Simulation summary

| Crystal | Symmetry | experiment | Theory | Result |
|---|---|---|---|---|
| tetragonal In2SbP | P-4m2 | - | DFT (LDA) | density 5.468 g/cm³; mean distance to the nearest neighbour 2.620 Å; mean distance from P to its 4 nearest neighbours 2.575 Å; mean distance from Sb to its 4 nearest neighbours 2.754 Å |
| monoclinic Zn2HfSnO6 | Cm | - | DFT-PBE | density 6.815 g/cm³; mean distance to the nearest neighbour 1.986 Å; lattice constant a 13.13 Å; lattice constant b 3.265 Å; lattice constant c 6.155 Å; β of the conventional cell 104.6 ° |
| RbTlCl3 | Fm-3m | - | DFT (r2SCAN) | density 3.850 g/cm³; mean distance to the nearest neighbour 2.901 Å; lattice constant a 11.10 Å; mean distance from Rb to its 12 nearest neighbours 3.928 Å |
| tetragonal Al4PBi2Sb | I-42m | - | DFT-PBEsol | density 5.043 g/cm³; mean distance to the nearest neighbour 2.523 Å; lattice constant a 6.065 Å; lattice constant c 12.15 Å; mean distance from Al to its 4 nearest neighbours 2.633 Å |
| Ti12AlIn3N4 | Im-3m | - | DFT-PBE | density 5.681 g/cm³; mean distance to the nearest neighbour 2.263 Å; lattice constant a 8.367 Å; mean distance from Al to its 12 nearest neighbours 2.922 Å; mean distance from In to its 12 nearest neighbours 2.970 Å |
| tetragonal CrWMo2O12 | P4 | - | DFT-PBEsol | density 4.888 g/cm³; mean distance to the nearest neighbour 1.762 Å; lattice constant a 5.089 Å; lattice constant c 8.130 Å; mean distance from W to its 5 nearest neighbours 1.860 Å; mean distance from Cr to its 5 nearest neighbours 1.755 Å |
| monoclinic Hf2MoWO10 | Cm | - | DFT (r2SCAN) | density 6.990 g/cm³; mean distance to the nearest neighbour 1.880 Å; lattice constant a 7.818 Å; lattice constant b 7.539 Å; lattice constant c 7.098 Å; β of the conventional cell 115.2 ° |
| tetragonal NiPtCo2Al8 | P422 | - | DFT-PBE | density 5.516 g/cm³; mean distance to the nearest neighbour 2.468 Å; lattice constant a 5.853 Å; lattice constant c 5.163 Å; mean distance from Pt to its 10 nearest neighbours 2.564 Å; mean distance from Ni to its 10 nearest neighbours 2.476 Å |
| monoclinic Zn2SnSiN4 | Pc | - | DFT-PBE | density 5.697 g/cm³; mean distance to the nearest neighbour 1.873 Å; lattice constant a 5.311 Å; lattice constant b 5.602 Å; lattice constant c 8.413 Å; β of the conventional cell 129.0 ° |
| triclinic ZrTiSi2O8 | P1 | - | DFT-PBEsol | density 2.091 g/cm³; mean distance to the nearest neighbour 1.678 Å; lattice constant a 5.644 Å; lattice constant b 5.646 Å; lattice constant c 9.298 Å; mean distance from Ti to its 4 nearest neighbours 1.804 Å |
| monoclinic Mg2Zn3CdO6 | Cm | - | DFT (LDA) | density 5.183 g/cm³; mean distance to the nearest neighbour 1.965 Å; lattice constant a 17.11 Å; lattice constant b 3.259 Å; lattice constant c 5.207 Å; β of the conventional cell 90.20 ° |
| orthorhombic Cd2Zn2PbGeO8 | Pmm2 | - | DFT-PBE | density 6.901 g/cm³; mean distance to the nearest neighbour 2.030 Å; lattice constant a 3.283 Å; lattice constant b 6.265 Å; lattice constant c 8.932 Å; mean distance from Pb to its 6 nearest neighbours 2.224 Å |
| monoclinic Ni3ZnPt2 | C2/m | - | DFT-PBE | density 13.45 g/cm³; mean distance to the nearest neighbour 2.605 Å; lattice constant a 8.256 Å; lattice constant b 3.778 Å; lattice constant c 5.238 Å; β of the conventional cell 107.3 ° |
| CrVO4-type InPO4 | Cmcm | density 4.9 g/cm³, a = 5.321, b = 8.01, c = 6.795 Å (powder, X-ray diffraction, on the paper's own axes) | DFT-PBEsol | density 4.756 g/cm³; mean distance to the nearest neighbour 1.634 Å; lattice constant a 5.337 Å; lattice constant b 8.046 Å; lattice constant c 6.824 Å; mean distance from P to its 4 nearest neighbours 1.550 Å |
| corundum-type Ti2O3 | - | density 4.56 g/cm³, a = 5.149, c = 13.642 Å (corundum, 298 K) | DFT-PBE | density 4.535 g/cm³; mean distance to the nearest neighbour 2.022 Å; lattice constant a 5.101 Å; lattice constant c 14.01 Å; mean distance from Ti to its 6 nearest neighbours 2.050 Å |
| monoclinic HfMoZrTi2N5 | Cm | - | DFT (r2SCAN) | density 8.283 g/cm³; mean distance to the nearest neighbour 2.123 Å; lattice constant a 9.795 Å; lattice constant b 4.391 Å; lattice constant c 6.930 Å; β of the conventional cell 134.4 ° |